Q: What does DFT (PBEsol) give for Na2TaNbO6 (R3)?
A: The volume is 11.9 Å³ per atom.

Task: estimate the vdW-DF-cx result for CaZn₃Cu₂ (P6/mmm, hexagonal).
Answer: volume 15.9 Å³ per atom

Task: estimate the PET-OMat-S (machine-learned potential) result for Sn₃SiGe₃C (R3m, rhombohedral).
Answer: volume 23.9 Å³ per atom

Q: What does DFT (PBEsol) give for sodium lanthanum oxide (I4₁/amd, tetragonal)?
A: The volume is 16.1 Å³ per atom.

Q: What does PBE+D3(BJ) give for α-arsenic telluride (C2/m, monoclinic)?
A: The volume is 27.2 Å³ per atom.
Measurements on As2Te3 (C2/m) find a volume of 28.47 Å³/atom (diffraction).

Task: estimate the DFT (PBEsol) result for WC-type molybdenum phosphide.
Answer: volume 14.1 Å³ per atom
Measurements on it find a volume of 14.35 Å³/atom (diffraction).

Task: estimate the DFT-LDA result for zinc-blende GaSb (F-43m).
Answer: volume 28.0 Å³ per atom

Task: estimate the DFT (PBE) result for GaBAl6N8 (Cm).
Answer: volume 10.2 Å³ per atom

Q: What does SevenNet-l3i5 (machine-learned potential) give for Au₂Ag₅PdIn₂ (Pm, monoclinic)?
A: The volume is 18.9 Å³ per atom.

Q: What does PET-MAD-S 1.6 (machine-learned potential) give for α-tungsten?
A: The volume is 15.9 Å³ per atom.
Experimentally, it has a volume of 15.85 Å³/atom (diffraction).

Task: estimate the DFT (PBEsol) result for Mg₂BeB₂O₆ (Pnn2, orthorhombic).
Answer: volume 8.4 Å³ per atom

Task: estimate the DFT (PBE) result for Ba₃SrCa₂Mo₂O₁₂ (P-4m2, tetragonal).
Answer: volume 14.9 Å³ per atom